Calculated properties

VAu2 [Cmcm]
functional: RPBE
spin moment at the V site: 2.09 Bohr magnetons

antifluorite Be2C
functional: r2SCAN+rVV10
formation enthalpy: -0.3 eV atom⁻¹
observed: formation enthalpy = -27.06 kcal/mol, or -0.3911 eV/atom (298 K)

Ir2S3 [Pbcn]
functional: PBE+D3
volume per atom: 16 Å3/atom

demicheleite-(Br) (BiSBr), at the r2SCAN+rVV10 geometry
functional: B3LYP
remark: it relaxed far from the starting structure
calculated E_gap: 3.1 eV
observed: band gap = 1.88 eV (SbSI type)

A15 Mo3Al [Pm-3n]
functional: r2SCAN0
volume per atom: 15 Å3/atom

α-quartz-type GaAsO4 [P3121]
functional: vdW-DF2
rigidity modulus μ of the isotropic aggregate: 21.1 GPa
polycrystalline elastic modulus E: 53.4 GPa
isotropic Poisson's ratio: 0.263
single-crystal elastic constant C11: 55.9 GPa
single-crystal elastic constant C12: 22.9 GPa
single-crystal elastic constant C13: 25.2 GPa
observed: C11 = 59.3 GPa (by Brillouin spectroscopy, on a single crystal), C12 = 21.1 GPa (single crystal, Brillouin spectroscopy)

T′-Nd2CuO4
functional: r2SCAN+U
formation enthalpy: -2.9 eV atom⁻¹

LiNiPO4 [Pnma]
functional: optB86b-vdW
spin moment at the Ni site: 1.54 Bohr magnetons
observed: ordered moment = 2.2 μB (olivine, for Ni)

rock-salt LiCl [Fm-3m]
functional: r2SCAN+D3
volume per atom: 16 Å3/atom
observed: volume = 17.00 Å³/atom (diffraction)

Cu3Au-type PdCu3
functional: PBE0
volume per atom: 13 Å3/atom
observed: volume = 12.56 Å³/atom (diffraction)

CsYCdSe3 [Cmcm]
functional: r2SCAN
volume per atom: 32 Å3/atom
observed: volume = 30.91 Å³/atom (153 K, diffraction)

alpha-CsCl [Pm-3m], at the r2SCAN+rVV10 geometry
functional: DD-r2SCANH with spin-orbit coupling
calculated minimum direct band gap: 8.42 eV
observed: band gap = 8.4 eV (approximate, exciton absorption not clearly separated, optical absorption)

BeAlSiO4(OH) [P21/c]
functional: r2SCAN+rVV10
formation enthalpy: -2.8 eV atom⁻¹
observed: formation enthalpy = -2533 kJ/mol (euclase, 298 K)

hcp Y [P63/mmc]
functional: r2SCAN+D4
sound velocity, longitudinal: 4.26 km/s
transverse speed of sound: 2.55 km/s
Debye temperature (Θ_D): 261 K
observed: longitudinal speed of sound = 4.3 km/s, transverse speed of sound = 2420 m/s, or 2.42 km/s (α), Debye temperature = 268 K (calorimetric, low-temperature specific heat)

aluminate sodalite Ca4Al6WO16 [I-43m]
functional: r2SCAN
incompressibility: 89 GPa
observed: Ca4Al6WO16 (sodalite type): bulk modulus = 59 GPa

RbCu2VS4 [Ama2], geometry: r2SCAN
functional: DD-RSH-CAM with spin-orbit coupling
calculated minimum direct band gap: 3.12 eV
observed: band gap = 1.45 eV (optical measurement)